Computed values

DFT-LDA gives PdNi₃Sn₄ in Pm, no. 6 a volume of 17 Å³ per atom.
DFT (PBEsol) predicts that Pb3Si3WO12 in R3 has a computed band gap of 3.7 eV.
vdW-DF-C09 predicts that Zn₂AsI in R3m, no. 160 has an elastic Debye temperature of 186.3 K.
DFT (PBEsol) gives VCoB2 in I-4m2 a formation energy of -0.7 eV per atom.
HSE06@PBE predicts that InAl2PAs2 in Imm2 (+2.4% biaxial strain in the (010) plane, other dimensions held) has a computed smallest direct gap of 1.613 eV.
DFT (PBE) predicts that hexagonal CdSe (uniaxial [112̄0] strain of -1.5%) has a computed band gap of 0.7 eV. In experiments on unstrained CdSe (hexagonal, P63mc), the band gap is 1.8 eV.
MACE-MPA-0 (machine-learned potential) gives MgCu₂O₄ in R3m, no. 160 an energy relative to the I41/a structure of 60.34 meV/atom.
HSE06@PBE predicts that Cd₃F₂Br₄ in I4/mmm, no. 139 (1.5 GPa) has a computed band gap of 3.0 eV.
MACE-MPA-0 (machine-learned potential) gives NbVC in P3m1, no. 156 (+4.5% biaxial strain parallel to (112̄0)) an energy relative to the unstrained cell of 57.49 meV/atom and a mean in-plane stress, positive in tension of 15.19 GPa.
DFT (PBE) gives LiPbTiH₆ in F4̄3m, no. 216 ((001) biaxial strain, ε∥ = +2%, ε⊥ = 0) a computed band gap of 0.0 eV.
DFT-LDA predicts that Ta₂O₅ in Cmmm, no. 65 has a formation energy of -3.1 eV per atom. In experiments on Ta2O5 (phase not stated), the formation enthalpy is -488.8 kcal/mol (298 K, combustion calorimetry).
DFT-LDA predicts that Cu₂ZrP₂ in P3̄m1, no. 164 (-0.8% biaxial strain parallel to (0001)) has a density of states within about 0.2 eV of the Fermi level of 0.145 states/eV per atom, an energy relative to the unstrained cell of 1.670 meV/atom and a mean in-plane stress, positive in tension of -2.287 GPa.
HSE06 hybrid DFT gives B2 CsBr (lattice fixed to that of CsCl) a computed band gap of 6.0 eV. Measurements on unstrained CsBr (Pm-3m) find a band gap of 7.3 eV.
DFT (PBEsol) gives α-Ta₂C in P3̄m1, no. 164 (-2.4% biaxial strain parallel to (0001)) a volume of 13 Å³ per atom. As measured, unstrained Ta2C (P-3m1) has a volume of 13.77 Å³/atom (293 K, diffraction).
DFT (PBEsol) predicts that Li6MgO4 in P63mc has an electron effective mass of 0.60 electron masses.
optB88-vdW gives PtSSe in C2/m, no. 12 (+1.5% biaxial strain parallel to (010)) a volume of 21 Å³ per atom.